At the r²SCAN+D3(BJ) level, triclinic C₈H₈N₁₈O₈ (space group P1̄, No. 2) shows a mean atomic volume of 10.1 Å³ per atom. When it is measured, the volume is 10.31 Å³/atom (85 K, diffraction).
At the hybrid DFT (HSE06) level, orthorhombic Co1 Ge2 Ni1 Ti2 (space group Pmc2₁, No. 26) shows a mean atomic volume of 13.5 Å³ per atom.
According to vdW-DF2, monoclinic Mo3 S1 Se7 Ta1 (space group Pm, No. 6) has a mean atomic volume of 23.4 Å³ per atom.
According to DFT (r2SCAN), monoclinic As1 Mg1 P1 Si1 (space group C2, No. 5) (I212121 configuration) has a mean atomic volume of 22.0 Å³ per atom.
At the MACE-MPA-0+D3(BJ) (machine-learned potential) level, monoclinic Lu1 Mg2 O2 P2 Y1 (space group P2/m, No. 10) shows a mean atomic volume of 16.7 Å³ per atom.
At the PET-OMat-S+D3(BJ) (machine-learned potential) level, monoclinic C4 O2 S4 (space group P2₁/c, No. 14) shows a mean atomic volume of 17.7 Å³ per atom. In the lab, it shows a volume of 17.27 Å³/atom (293 K, diffraction).
At the DFT (PBEsol) level, tetragonal Co1 Ir3 Mn4 (space group I4/mmm, No. 139) shows a mean atomic volume of 13.0 Å³ per atom.
According to SevenNet-l3i5 (machine-learned potential), tetragonal Co2 Cu2 Nb3 (space group I4/mmm, No. 139) (under 3 GPa) has a mean atomic volume of 14.2 Å³ per atom.
At the MACE-MPA-0 (machine-learned potential) level, tetragonal Ge2 Pb1 Se1 Te2 (space group I4/mmm, No. 139) shows a mean atomic volume of 28.3 Å³ per atom.
At the SCAN+rVV10 level, orthorhombic Ag3 Au1 (space group Pmm2, No. 25) shows a mean atomic volume of 16.9 Å³ per atom.
According to r²SCAN+D3(BJ), triclinic C₁₆H₄F₁₀N₄ (space group P1̄, No. 2) (under 2 GPa) has a mean atomic volume of 9.6 Å³ per atom. Experimentally, C16H4F10N4 (P-1) at ambient pressure has a volume of 10.82 Å³/atom (100 K, diffraction).
According to hybrid DFT (HSE06), tetragonal As4 Ca1 La1 Mn4 (space group P4/mmm, No. 123) has a mean atomic volume of 21.6 Å³ per atom.
At the PET-MAD-S 1.6 (machine-learned potential) level, monoclinic C3 Ge1 Si2 (space group Cm, No. 8) (+0.8% equibiaxial strain in (100)) shows a mean atomic volume of 11.0 Å³ per atom.
At the r²SCAN+rVV10 level, tetragonal S3 Sn2 Zn1 (space group I4/mmm, No. 139) shows a mean atomic volume of 22.8 Å³ per atom.
According to DFT (r2SCAN), MgTaRh2 (space group Fm-3m) has a mean atomic volume of 15.3 Å³ per atom.
According to SevenNet-l3i5 (machine-learned potential), K2AgYb3S6 (space group C2/m) (remark: doubtful: it relaxed to a cell whose proportions differ from the given one's by over 8%) has a mean atomic volume of 24.6 Å³ per atom.
At the DFT (r2SCAN) level, K2CAs2 (space group I4/mmm) shows a mean atomic volume of 37.7 Å³ per atom.
According to r²SCAN+D3(BJ), triclinic C₃₀H₂₀ (space group P1̄, No. 2) (under 2 GPa) (remark: doubtful: the cell isn't fully relaxed) has a mean atomic volume of 8.5 Å³ per atom.
At the MACE-MPA-0+D3(BJ) (machine-learned potential) level, trigonal F1 Ga1 S1 (space group P3m1, No. 156) (under 2 GPa) shows a mean atomic volume of 19.1 Å³ per atom.
At the MACE-MPA-0 (machine-learned potential) level, orthorhombic As1 Sc5 Se4 (space group Immm, No. 71) shows a mean atomic volume of 20.4 Å³ per atom.
According to PET-MAD-S 1.6 (machine-learned potential), trigonal Cd2 Hg2 S1 Se3 (space group P3m1, No. 156) has a mean atomic volume of 28.4 Å³ per atom.
At the DFT (PBEsol) level, Fe2CoMn3 (space group P2/m) (-0.5% biaxial strain in the (010) plane) shows a mean atomic volume of 10.1 Å³ per atom.
At the optB88-vdW level, tetragonal Ge1 Nb1 Zn2 (space group P4/mmm, No. 123) shows a mean atomic volume of 15.6 Å³ per atom.
At the PET-MAD-S 1.6 (machine-learned potential) level, Ba2CuNi3P8 (space group P-4m2) (-1.2% uniaxial strain along [110]) shows a mean atomic volume of 17.7 Å³ per atom.
At the MACE-MPA-0 (machine-learned potential) level, tetragonal Ba1 Cd1 Sb2 (space group P4/nmm, No. 129) shows a mean atomic volume of 33.0 Å³ per atom.
According to DFT (PBEsol), orthorhombic As1 Ir1 La1 P1 Ru1 (space group C222, No. 21) has a mean atomic volume of 18.2 Å³ per atom.
At the r²SCAN+SOC level, Sn2BAs (space group Cmcm) shows a mean atomic volume of 20.6 Å³ per atom.
According to DFT (r2SCAN), KRb3Li4Te4 (space group I4mm) (-1.5% biaxial strain in the (001) plane) has a mean atomic volume of 31.5 Å³ per atom.
At the hybrid DFT (HSE06) level, SrAgTeI (space group P4/nmm) shows a mean atomic volume of 32.5 Å³ per atom.
At the DFT (PBEsol) level, rhombohedral In1 Mg1 Sb1 (space group R3m, No. 160) shows a mean atomic volume of 26.9 Å³ per atom.
At the DFT (PBEsol) level, cubic Al1 Rh1 (space group P2₁3, No. 198) shows a mean atomic volume of 13.6 Å³ per atom.
According to r²SCAN+D3(BJ), SnF4 (space group C2/c) (at 2 GPa) has a mean atomic volume of 11.0 Å³ per atom. In experiments on SnF4 (I4/mmm) at ambient pressure, the volume is 13.01 Å³/atom (diffraction).